Calculated properties

crystal; symmetry; functional; calculated Eg^dir [eV]; measured
gallium nitride (GaN); P6_3/mmc; GLLB-SC; 2.870; GaN (wurtzite, P63mc): band gap = 3.5 eV